Computed values

VMo3P4 (Pmm2), +3% uniaxial strain along [001] by PET-MAD-S 1.6 (machine-learned potential) -> volume per atom 14.4 Å³ per atom
GeSi5C5Sn (R3), +2% biaxial strain in the (0001) plane by DFT (PBEsol) -> E_strain 13.46 meV per atom, mean in-plane normal stress in the tension-positive convention 8.064 GPa
Ba4As3 (I-43d), uniaxial strain ε = -1.5% along [001] by DFT (PBEsol) -> mass density 5.456 g/cm^3, mean nearest-neighbour distance 3.247 Å, smallest first-neighbour distance of barium 3.240 Å, distance from barium to the furthest atom in its first coordination sphere 3.798 Å, average transverse strain 0.346 %
Ta3NbN4O4 (Cm), +1% (001) biaxial strain by DFT (r2SCAN) -> distance from tantalum to the furthest atom in its first coordination sphere 2.394 Å, lattice strain Δd/d0 of the (001) planes -0.567 %
SnGeSiN4 (Pm), +2% biaxial strain parallel to (001), zero out-of-plane strain by DFT (PBE) -> me* 0.24 m_e
AgCu3Ni2Sn2 (Amm2) by MACE-MPA-0 (machine-learned potential) -> minimum optical phonon frequency ω_min at the Γ point (imaginary modes negative) 53.08 cm⁻¹
CuSn3O4 (P4mm) by LDA (VWN) -> electronic DOS in a window of about ±0.2 eV centered on the Fermi energy 0.217 states/eV per atom
GaTe, sheet by revTPSS -> hole effective mass mh* harmonically averaged over directions 1.954 m_e
MgSO4 (Cmcm), -1.5% (001) biaxial strain by DFT (r2SCAN) -> E_strain 3.789 meV per atom, mean in-plane normal stress in the tension-positive convention -3.354 GPa
Li3CrS4 (P-43m) by HSEsol -> net magnetization 0.12 μ_B/atom
InAlN2 (I-42d) by DFT (PBE) -> volume per atom 13.0 Å³ per atom
BaPbZr2O6 (Pmm2), uniaxial strain ε = -3.6% along [100] by DFT (PBE) (remark: doubtful) -> me* 0.73 m_e
CoPtNi2Si4 (Pm) by DFT (PBE) -> electronic DOS in a window of about ±0.4 eV centered on the Fermi energy 0.295 states/eV per atom
InGaN2 (P-4m2) by DFT (r2SCAN) -> calculated bandgap energy 0.64 eV [lab value: In0.5Ga0.5N (alloy, wurtzite, P63mc): band gap 1.75 eV (film, 295 K, optical absorption)]
Mg3ZnO4 (R-3m) by DFT (PBE) -> calculated bandgap energy 3.30 eV
Bi8Se3S (P3m1) by PBEsol+D3 -> electronic DOS in a window of about ±0.4 eV centered on the Fermi energy 0.413 states/eV per atom